DFT results

## ZrTaC2 (space group R-3m, #166), uniaxially strained by +2.4% along [0001], zero transverse strain
rev-vdW-DF2 results
density of states within about 0.2 eV of the Fermi energy: 0.287 states/eV per atom
Fermi-surface average of v_F: 7.277 10⁵ m/s
strain energy: 10.81 meV per atom
applied uniaxial stress (σ > 0 for tension): 11.96 GPa

## LuNbSe4 (space group P-6m2), -0.5% biaxial strain in the (0001) plane
r²SCAN+D3(BJ) results
density of states within about 0.2 eV of the Fermi energy: 1.031 states/eV per atom

## Sr2NbTiO6 (space group P4/mmm, #123), +4.5% equibiaxial strain in (100), other strain components zero
rev-vdW-DF2 results
density of states within about 0.2 eV of the Fermi energy: 0.230 states/eV per atom
strain energy: 61.05 meV per atom
average in-plane stress (tensile positive): 15.00 GPa

## NbWSe2Te2 (space group P-6m2, #187), ε_[11-20] = -0.5%, uniaxial
rev-vdW-DF2 results
density of states within about 0.2 eV of the Fermi energy: 0.593 states/eV per atom
strain energy: 0.284 meV per atom
applied uniaxial stress (σ > 0 for tension): -0.650 GPa

## Ti2V2Si3Hf (space group Pmmm, #47)
r²SCAN+rVV10 results
density of states within about 0.2 eV of the Fermi energy: 0.690 states/eV per atom

## LiAlNb2O6 (space group Pmm2), at 2 GPa
PBEsol results
density of states within about 0.2 eV of the Fermi energy: 0.416 states/eV per atom

## TlSe (space group Fm-3m)
LDA results
density of states within about 0.2 eV of the Fermi energy: 0.488 states/eV per atom
Fermi-surface average of v_F: 8.935 10⁵ m/s

## Au5Sn (space group R32), -0.75% biaxial strain in the (0001) plane
PBE results
density of states within about 0.2 eV of the Fermi energy: 0.255 states/eV per atom

## W3Al (space group Immm, #71), uniaxially strained by +3.6% along [001], zero transverse strain
PBE results
density of states within about 0.2 eV of the Fermi energy: 0.720 states/eV per atom
Fermi-surface average of v_F: 3.755 10⁵ m/s
strain energy: 22.91 meV per atom
applied uniaxial stress (σ > 0 for tension): 12.32 GPa

## VNbCP (space group R3m, #160)
PBE results
density of states within about 0.2 eV of the Fermi energy: 0.599 states/eV per atom
Fermi-surface average of v_F: 3.371 10⁵ m/s

## β1-NiZn (space group P4/mmm, #123)
PBE results
density of states within about 0.2 eV of the Fermi energy: 0.313 states/eV per atom

## Fe2SbCl, sheet
PBE results
density of states within about 0.2 eV of the Fermi energy: 0.477 states/eV per atom
spin polarization P close to the Fermi level: 4.81 %
highest spin moment of any atom: 2.646 Bohr magnetons

## Mo2Ni (space group Fm-3m, #225), at p = 3 GPa
LDA results
density of states within about 0.2 eV of the Fermi energy: 1.224 states/eV per atom
Fermi-surface average of v_F: 3.665 10⁵ m/s

## CsTlBr3 (space group Pm-3m), +3% uniaxial strain along [110]
PBE+D4 results
density of states within about 0.2 eV of the Fermi energy: 0.234 states/eV per atom
strain energy: 1.881 meV per atom
applied uniaxial stress (σ > 0 for tension): 0.518 GPa

## YZn (space group Pm-3m, #221), with the lattice vectors of LaZn
PBEsol results
density of states within about 0.2 eV of the Fermi energy: 1.139 states/eV per atom
shear modulus (VRH average): 27.16 GPa
VRH Young's modulus: 65.23 GPa
C11: 65.41 GPa
C12: 21.83 GPa
C44: 31.46 GPa
lab value: unstrained YZn (Pm-3m): C11 = 99.7 GPa (single crystal, single-crystal measurement), C12 = 46.5 GPa (single crystal, single-crystal measurement), C44 = 47.3 GPa (single crystal, single-crystal measurement)

## fluorite-type cobalt disilicide
PBE results
density of states within about 0.2 eV of the Fermi energy: 0.354 states/eV per atom
Fermi-surface average of v_F: 7.292 10⁵ m/s